Simulation summary

rhombohedral InSbTe3 (R3m, #160) / r²SCAN, of the electrons alone, at long wavelengths / birefringence magnitude 0.478 / optical refractive index 4.047
rhombohedral K3Ag3As2 (R-3m, #166) / PBEsol, with HSE06's band energies / percentage of n-type resistivity due to acoustic-phonon scattering, rounded to the nearest 5% 0.00 % / electron transport lifetime τ_tr 22 fs / electron mobility along the highest-mobility axis (full matrix elements) 190 cm²/(V s) / magnitude of the thermoelectric power α for electron doping of 10¹⁸ cm⁻³ within that model 380 μV/K / DOS effective mass m*_d of electrons with HSE06 band energies 0.43 m_0 / basal-plane electron mobility (tetragonal, trigonal or hexagonal crystal) 190 cm²/(V s)
tetragonal YBi2O4Br (P4/mmm, #123) / r²SCAN+rVV10 / mean atomic volume 17.1 Å3/atom [expt.: volume 17.10 Å³/atom (diffraction)]
tetragonal Mn2Co4GaGe (P4/mmm, #123) / r²SCAN, with independent particles / extinction coefficient k of the film at 248 nm 2.00 / index of refraction of the film at 248 nm 1.91
rocksalt calcium monotelluride / AMSET without the carriers' screening of phonons (r²SCAN's bands fitted to HSE06's, with spin-orbit coupling) / Fröhlich scattering fraction for electrons in the impurity-free crystal at 900 K 97 % / n-type power factor anisotropy at 900 K (AMSET, best-axis peak over worst-axis value at the same doping) 1.0 / (S²σ)_max along the best-performing axis (n-type, T = 900 K, AMSET) 15.6 μW/(cm K²) / AMSET n-type conductivity at 900 K for n = 10¹⁹ cm⁻³ 23 S/cm / electron drift mobility μ computed using AMSET at a carrier density of 10¹⁹ cm⁻³ and 900 K 14 cm²/(V s)
monoclinic Ba6IrO2 (C2/m, #12) / r²SCAN / ΔE_f -1.27 eV/atom
monoclinic Cu2Nb4O11 (Cc, #9) / r²SCAN with the gap of HSE06, with independent particles / extinction coefficient k of the film at 633 nm 0.00 / index of refraction of the film at 633 nm 2.64
orthorhombic Co13Ga3 (Amm2, #38) / r²SCAN, for the best-conducting or the mean polarisation / lowest plasmon resonance energy (max-conductivity or avg. polarization) 16.95 eV
rhombohedral TiNb3O6 (R-3, #148) / G0W0 from r²SCAN, with spin-orbit coupling where it matters, at 300 K / conduction-band density of states mass from G₀W₀ 6.01 m_0
(113)-oriented tetragonal RbAu3In4 surface (P4/mmm, #123) / r²SCAN / work function Φ 3.38 eV
Na2ZnGeO4 (Pc) / r²SCAN / maximum directional lattice thermal conductivity at 300 K from the Boltzmann transport equation with r2SCAN 7.61 W/(m·K)
orthorhombic Sr4Ag3Zn (Pmm2, #25) / r²SCAN / modulus of rigidity (G) 13 GPa / Young modulus 35 GPa
N-niobia (C2/m, #12) / HSE06 / computed direct band gap 3.61 eV / ρ_calc 4.51 g/cm^3 / E_hull (compound itself excluded from the hull) -76 meV/atom [expt.: Nb2O5 (orthorhombic, Pbam): band gap 3.5 eV; Nb2O5 (phase not stated): density 4.55 g/cm³]
(211)-oriented tetragonal LiSm2GaO surface (P4/mmm, #123) / r²SCAN+rVV10 / work function Φ 2.87 eV
monoclinic Li4Ca3Si2N6 (C2/m, #12), temperature: 300, mass of: Ca, mass: 10.0 / Boltzmann equation in r²SCAN, with Ca's mass set to 10 / Tr(κ_ph)/3 at T = 300 K from the phonon Boltzmann equation at the r2SCAN level, with one atomic species assigned a different mass 6.61 W/(m·K) / maximum directional κ_L at 300 K from the r2SCAN phonon Boltzmann transport equation with one element's mass modified 7.11 W/(m·K) / smallest principal component of the lattice thermal conductivity tensor at 300 K from the Boltzmann transport equation with r²SCAN and a modified mass for one element 6.35 W/(m·K) / r2SCAN-BTE phonon thermal conductivity anisotropy factor (highest/lowest direction) at 300 K after changing the atomic mass of one element 1.12 / direction-averaged κ_L at 300 K without isotope scattering (r2SCAN phonon BTE, modified atomic mass for one element) 6.67 W/(m·K) / mean relative phonon linewidth at 300 K (BTE, r2SCAN, one element's mass changed) 2.00 %
rhombohedral InSnBr3 (R3c, #161) / r²SCAN+rVV10 / ΔE_f -0.76 eV/atom
monoclinic YPtF7 (P2_1, #4) / r²SCAN0 / ΔE_f -2.95 eV/atom
HfZrC (Imma) / r²SCAN / mean atomic volume 16.9 Å3/atom
Rh2O3(II)-type indium sesquioxide / r²SCAN / magnetic moment 0.00 Bohr magnetons per atom
orthorhombic Ti5GeSi2 (Cmcm, #63) / r²SCAN / r2SCAN resistivity of a square wire of width 8 nm at 300 K 42.9 μΩ-cm
titanite-type CaAlSiO4F / HSE06 / HSE06 BTE lattice thermal conductivity κ_L in the best-conducting direction at 300 K 8.99 W/(m·K)
cubic Co2RuGa (Fm-3m, #225) / r²SCAN / modulus of rigidity (G) 86 GPa / Young modulus 226 GPa
monazite-type bismuth orthoarsenate / HSE06, on the structure from r²SCAN / ε_∞ (HSE06) 4.33
tetragonal CuGaBr4 (P-42c, #112) / HSE06 / computed band gap E_g 3.31 eV